First-principles data

Calculations on ScGaB2N4 (#111) (-0.8% uniaxial strain along [110]) with GGA-PBEsol yield a strain averaged over the two transverse directions of 0.165 %. Calculations on Co3Pd intermetallic (#123) with PET-OMat-S (machine-learned potential) yield a formation enthalpy of 0.05 eV per atom. With CHGNet 0.3.0+D3(BJ) (machine-learned potential), we obtain for perovskite RbMnF3 (#221) (+0.8% biaxial strain in the (001) plane) a volume per atom of 15.8 Å³ per atom. With GGA-PBEsol, we obtain for ordered Ge0.5Si2.5N4 (#6) (-1.5% uniaxial strain along [010]) a calculated min. direct gap of 4.022 eV. With SCAN, we obtain for V2TaMoP4 (vanadium tantalum molybdenum phosphide) (#187) a DOS within ~0.4 eV of EF of 0.390 states/eV per atom. Experiment gives BiPd (orthorhombic, Cmc21) a band gap of 0 eV (a metal, no gap). With SCAN, we obtain for BiPd (Pm-3m) a calculated band gap of 0.00 eV. With DFT-LDA, we obtain for MgGeN2 (#156) a volume per atom of 11.7 Å³ per atom. With MACE-MPA-0 (machine-learned potential), we obtain for Nb2ZrTiO8 (niobium zirconium titanium oxide) (#25) a formation enthalpy of -2.85 eV per atom. Calculations on ordered Cd0.5Hg0.5Se (#156) (-1.5% uniaxial strain along [1-100]) with GGA-PBE yield a unit-cell parameter a of 4.372 Å, a c of 7.223 Å, a mass density of 6.468 g/cm³, an avg. NN distance rNN of 2.690 Å, a shortest center-to-vertex distance in the Se coordination polyhedron of 2.681 Å and a longest Se bond length in the first coordination shell of 2.715 Å. Calculations on Al3PAs2 (#44) (-1% uniaxial strain along [010]) with GGA-PBEsol yield a frequency of the lowest Γ-point optical mode (negative values denote imaginary frequencies) of 91.26 1/cm, an average high-frequency dielectric constant of 9.082 and a directionally averaged long-wavelength refractive index of 3.014. Calculations on Sr3NbRu2O9 (strontium niobium ruthenium oxide) (#65) with DFT-LDA yield a DOS within ~0.4 eV of EF of 0.471 states/eV per atom, a spin polarization near the Fermi level of -12.42 % and a maximum atom-resolved spin moment of 0.455 Bohr magnetons. With GGA-PBE, we obtain for ScInO3 (scandium indium oxide) (#161) a harmonic average of the effective mass of holes over crystal directions of 1.798 m_0. With DFT-LDA, we obtain for W3VS7Se (P3m1) (+2.4% biaxial strain in the (0001) plane, other dimensions held) a magnetic moment per atom of 0.05 μB per atom. As measured, Cd0.5Zn0.5Se (alloy, F-43m) has a band gap of 2.1 eV (experimental value quoted from Adachi's 2009 compilation). With HSE06@PBE, we obtain for ordered Cd0.5Zn0.5Se (#156) a calculated min. direct gap of 1.619 eV. Calculations on ordered CdS0.5Se0.5 (#156) (+3% uniaxial strain along [0001], other dimensions held) with HSE yield a calculated min. direct gap of 1.201 eV. With PBEsol+SOC, we obtain for a sheet of InGaS2 (-1.5% biaxial strain in its plane) (remark: doubtful) an electron affinity of 4.34 eV. With r²SCAN, we obtain for Zr2Nb3C2N3 (R3m) (at 6 GPa) a volume per atom of 11.3 Å³ per atom. Calculations on Co3Al intermetallic (#164) with r²SCAN yield a DOS within ~0.4 eV of EF of 0.758 states/eV per atom and a maximum atom-resolved spin moment of 2.047 Bohr magnetons. Calculations on ordered Hg0.25Zn0.75Te (#38) (-1% uniaxial strain along [010]) with GGA-PBEsol yield a volume per atom of 29.4 Å³ per atom. With PET-OMAD-S (machine-learned potential), we obtain for ordered TlBr0.5I0.5 (#123) a frequency of the lowest Γ-point optical mode (negative values denote imaginary frequencies) of 14.53 1/cm. Calculations on ordered Sc2Se1.5Te1.5 (#10) with PBE+D3(BJ) (remark: doubtful: the gap is so narrow that the bands may be inverted) yield an electron effective mass m* of 0.37 m_0. With r²SCAN, we obtain for HfV4C3 (hafnium vanadium carbide) (#194) (-2% uniaxial strain along [0001]) a volume per atom of 11.1 Å³ per atom. Calculations on Al7GaAs8 (Pm) with DFT-LDA yield a volume per atom of 22.4 Å³ per atom. Calculations on Lu3NiGa5 intermetallic (#189) (-1% uniaxial strain along [0001]) with GGA-PBEsol yield a DOS within ~0.2 eV of EF of 0.275 states/eV per atom.